Calculated properties

| Formula | Space group | Case | Functional | Remark | Magnetic moment [μB per atom] | expt. |
|---|---|---|---|---|---|---|
| 2H-BaMnO3 | P63/mmc, No. 194 | - | GGA-PBE | not the ground state | 0.60 | - |
| trigonal CoPtNi | P3m1, No. 156 | (11-20)-oriented surface, 5.3 Å thick layer | GGA-PBE | - | 1.00 | - |
| Fe3Si | Fm-3m | - | GGA-PBEsol | - | 1.21 | saturation moment per atom = 1.2 μB (saturation magnetization) |
| Li2VAlO4 | - | (100) film, about 10 Å thick (on the ordered crystal's own axes), with Cr for the outermost V | r²SCAN | - | 0.30 | - |
| orthorhombic Ti2CrN3 | Immm, No. 71 | - | r²SCAN | - | 0.32 | - |
| PdFe3 | Fm-3m | (110) surface, 6.2 Å film | GGA-PBE | - | 2.24 | - |
| hexagonal Rh3Cu2Pd | P-62m, No. 189 | - | revPBE | - | 0.22 | - |
| monoclinic Fe3CoNi4 | Pm, No. 6 | - | GGA-PBEsol | - | 1.43 | - |
| CoNiB | Ima2 | - | GGA-PBEsol | - | 0.12 | - |
| trigonal Ru2Co2Pt3Ge2Si2 | P3m1, No. 156 | - | MS2 | - | 0.25 | - |
| B19 TiAu | Pmma, No. 51 | (110)-oriented surface, 3.6 Å thick layer | r²SCAN | - | 0.76 | - |
| TiAuCu2 | P4/mmm | (110) surface, 4.5 Å film | BLYP | - | 0.12 | - |
| rhombohedral CoCu | R-3m, No. 166 | (11-20)-oriented surface, 6.2 Å thick layer | AM05 | - | 0.84 | - |
| orthorhombic Fe2PtPd | Pmmm, No. 47 | (110)-oriented surface, 8.7 Å thick layer | GGA-PBEsol | - | 1.69 | - |
| Heusler TiCo2Sn | Fm-3m, No. 225 | (110)-oriented surface, 6.4 Å thick layer | GGA-PBEsol | - | 0.03 | - |
| orthorhombic VMnB | Fmmm, No. 69 | - | GGA-PBE | - | 0.10 | - |
| rhombohedral LiCo3Fe3Ge4 | R3m, No. 160 | - | GGA-PBEsol | - | 0.53 | - |
| NiFe | Cccm | - | GGA-PBE | - | 1.62 | Fe0.5Ni0.5 (alloy, Fm-3m): saturation moment per atom = 1.65 μB (magnetisation) |
| monoclinic Mn2FeCo5 | C2/m, No. 12 | - | GGA-PBEsol | - | 2.01 | - |
| PtCoO2 delafossite | - | (11-20)-oriented surface, 8.4 Å thick layer | GGA-PBEsol | - | 0.14 | - |
| hexagonal MnBi | P63/mmc, No. 194 | (10-10)-oriented surface, 14.9 Å thick layer | GGA-PBE | - | 1.79 | - |
| cubic Ni | Fm-3m, No. 225 | (001)-oriented surface, 10.4 Å thick layer | GGA-PBEsol | doubtful | 0.64 | - |
| orthorhombic BiCrS2Br2 | Pmm2, No. 25 | 2D sheet, 1L | LDA | - | 0.50 | - |
| MnSb | - | (11-20) slab, ~8 Å thick, outermost Mn replaced by Ti | GGA-PBE | - | 0.94 | - |